Computed values

hexagonal Cr3GeMnO7 (P63, no. 173) by PBE+U → maximum spin magnetic moment on a single atom 4.450 μB
tetragonal BaMnO2S (P4/mmm, no. 123), on the lattice of SrMnSO2 by LDA → maximum spin magnetic moment on a single atom 2.320 μB
Hf2Ni2Sn (P42/mnm) by PBE → maximum spin magnetic moment on a single atom 0.000 μB
tetragonal CrNbO4 (chromium niobate) (I-4m2, no. 119), +3% biaxial strain in the (001) plane by revTPSS → maximum spin magnetic moment on a single atom 2.801 μB
orthorhombic Cr2Ge6Ti (C222, no. 21), -4.5% biaxial strain in the (001) plane by PBEsol → maximum spin magnetic moment on a single atom 0.952 μB
tetragonal Au3GdGe (P4/nmm, no. 129) by PBE+U → maximum spin magnetic moment on a single atom 6.940 μB
rutile vanadium dioxide (P42/mnm, no. 136) by HSE03 → maximum spin magnetic moment on a single atom 1.044 μB
orthorhombic F7FeHgLi2 (Imma, no. 74) by PBE+U → maximum spin magnetic moment on a single atom 4.430 μB
tetragonal MgMnSe2 (P-4m2, no. 115), at 1.5 GPa by PBE+U → maximum spin magnetic moment on a single atom 4.507 μB
trigonal Al2FeLa3O9 (P-3m1, no. 164), +3.6% shear strain between [1-100] and [11-20] by PBE → maximum spin magnetic moment on a single atom 3.952 μB, energy relative to the unstrained structure 3.861 meV atom⁻¹, shear stress component 3.845 GPa
Sr2MnTeO6 (C2/m) by WC+U → maximum spin magnetic moment on a single atom 4.520 μB
rhombohedral YMnO3 (yttrium manganite) (R3, no. 146) by PBE (remark: not the ground state) → maximum spin magnetic moment on a single atom 4.106 μB; vs measured: YMnO3 (hexagonal, P63cm): ordered moment = 2.9 μB (for Mn, 30 K, neutron powder diffraction)
Mg3VO4 (Pm-3m) by HSE06 → maximum spin magnetic moment on a single atom 2.181 μB
rhombohedral Ca3CoCrO6 (R-3c, no. 167) by PBE+U → maximum spin magnetic moment on a single atom 2.930 μB
Se4SnV, atomically thin sheet by LDA (remark: doubtful) → maximum spin magnetic moment on a single atom 0.000 μB
2H-barium manganite (P63/mmc, no. 194) by PBEsol (remark: not the ground state) → maximum spin magnetic moment on a single atom 2.685 μB, ΔE relative to P63cm 2.380 meV atom⁻¹; vs measured: ordered moment = 1.31 μB (for Mn, 1.7 K, neutron powder diffraction)
orthorhombic Cu2CoSnS4 (copper cobalt tin sulfide) (Fmm2, no. 42) by PBEsol → maximum spin magnetic moment on a single atom 1.819 μB
Sr2LaRuO6 (R-3), -1.5% biaxial strain in the (11-20) plane by vdW-DF → maximum spin magnetic moment on a single atom 1.931 μB
orthorhombic AgFeO2 (silver ferrite) (Cmcm, no. 63), +3% uniaxial strain along [100] by vdW-DF-C09 → maximum spin magnetic moment on a single atom 3.813 μB
Sr4Mn3P5 (Amm2) by PBE → maximum spin magnetic moment on a single atom 3.370 μB
tetragonal EuGd2O9Ta2 (I4/mmm, no. 139) by PBE+U → maximum spin magnetic moment on a single atom 6.840 μB
orthorhombic As4Eu3Pd4 (Pmmm, no. 47) by PBE+U → maximum spin magnetic moment on a single atom 6.720 μB
monoclinic Ga7Mn3Ni2 (C2/c, no. 15) by PBE → maximum spin magnetic moment on a single atom 3.220 μB
tetragonal Cu2MnSnS4 (copper manganese tin sulfide) (I-42m, no. 121), on the lattice of Cu2MnSnSe4 by PBE → maximum spin magnetic moment on a single atom 4.566 μB; vs measured: unstrained Cu2MnSnS4 (I-42m): ordered moment = 4.28 μB (single crystal, for Mn, 2 K, single-crystal neutron diffraction)